Measurements on CdSe (phase not stated) find an ionisation energy of 6.62 eV (single crystal, (110) face, 1x1 surface). a zinc-blende cadmium selenide(110) slab (F-43m, No. 216) (6.6 Å film) was studied in revPBE, where its ionization potential (IP) equals 5.6 eV.
Within HSE06@PBE, a sheet of HfSSe (P3m1) (3 layers) (remark: doubtful: the k-mesh, or the interpolation on it, may be too coarse) is found to have an ionization potential (IP) of 6.1 eV.
a lonsdaleite germanium(10-11) slab (7.8 Å film, hydrogen-capped) was studied in DFT (PBE), where its ionization potential (IP) equals 4.6 eV.
A nanosheet of CdI2-type tin diselenide (1 layer) was studied in r2SCAN+rVV10, where its ionization potential (IP) equals 6.3 eV.
The (001) surface of AlSc2N3 (I4/mmm) (6.5 Å film) was studied in r2SCAN meta-GGA, where its ionization potential (IP) equals 3.0 eV.
The (11-20) surface of MgZnSe2 (P3m1) (8.2 Å film) was studied in DFT (PBE), where its ionization potential (IP) equals 6.0 eV.
a rhombohedral ordered Mg<sub>0.5</sub>Hg<sub>0.5</sub>Te(11-20) slab (R3m, No. 160) (4.6 Å film) was studied in r2SCAN meta-GGA, where its ionization potential (IP) equals 5.7 eV.
a rhombohedral Ga<sub>2</sub>NP(11-20) slab (R3m, No. 160) (7.0 Å film) was studied in r2SCAN+rVV10, where its ionization potential (IP) equals 5.5 eV.
a trigonal AlBNP(11-20) slab (P3m1, No. 156) (9.5 Å film) was studied in DFT (PBE), where its ionization potential (IP) equals 5.0 eV.
Within rev-vdW-DF2, a nanosheet of monoclinic BiSbSeTe<sub>2</sub> (P2/m, No. 10) (2 layers) is found to have an ionization potential (IP) of 5.2 eV.
The (010) surface of In2GaP2As (Imm2) (6.1 Å film) was studied in DFT (PBE), where its ionization potential (IP) equals 4.9 eV.
Within DFT (PBE), a nanosheet of Sb<sub>2</sub>SeTe<sub>2</sub> (remark: doubtful) is found to have an ionization potential (IP) of 4.9 eV.
A nanosheet of monoclinic PtSnS<sub>4</sub> (C2/m, No. 12) (2 layers) was studied in DFT (PBEsol), where its ionization potential (IP) equals 6.2 eV.
Experiment gives MoS2 (2H monolayer, P63/mmc) an ionisation energy of 6.02 eV (monolayer, UPS). A nanosheet of rhombohedral molybdenum disulphide (1 layer) was studied in HSE06@PBE (remark: doubtful: the step to a band edge, which was taken from another method's bands, may not hold here), where its ionization potential (IP) equals 6.1 eV.
Within HSE06@PBE, a nanosheet of trigonal GeBrI (P3m1, No. 156) (2 layers) (remark: doubtful) is found to have an ionization potential (IP) of 6.0 eV.
Within DFT (PBEsol), a rhombohedral magnesium zirconate(11-20) slab (R3c, No. 161) (8.0 Å film) is found to have an ionization potential (IP) of 6.4 eV.
Within HSE06@PBE, an orthorhombic Ge<sub>2</sub>N<sub>2</sub>O(010) slab (Cmc2<sub>1</sub>, No. 36) (8.7 Å film) is found to have an ionization potential (IP) of 7.4 eV.
Within DFT (PBE), a monoclinic yttrium niobate(100) slab (P2<sub>1</sub>, No. 4) (5.1 Å film) is found to have an ionization potential (IP) of 6.9 eV.
a monoclinic Al<sub>2</sub>Ga<sub>2</sub>SiO<sub>8</sub>(001) slab (C2/m, No. 12) (22.4 Å film) was studied in DFT (PBEsol), where its ionization potential (IP) equals 6.6 eV.
a rhombohedral PbCdSSe(11-20) slab (R3m, No. 160) (8.1 Å film) was studied in revPBE, where its ionization potential (IP) equals 4.8 eV.
an orthorhombic sodium tellurite(100) slab (Pma2, No. 28) (10.6 Å film) was studied in r2SCAN meta-GGA, where its ionization potential (IP) equals 4.2 eV.
Within PBE+rVV10L, a cubic germanium telluride(100) slab (12.0 Å film) is found to have an ionization potential (IP) of 4.2 eV.
A nanosheet of orthorhombic SnPb<sub>3</sub>O<sub>4</sub> (Pmm2, No. 25) (2 layers) was studied in DFT-LDA (remark: doubtful), where its ionization potential (IP) equals 5.0 eV.
a rhombohedral ordered Sc<sub>0.5</sub>Al<sub>0.5</sub>N(10-10) slab (R-3m, No. 166) (4.4 Å film) was studied in DFT (PBE), where its ionization potential (IP) equals 3.2 eV.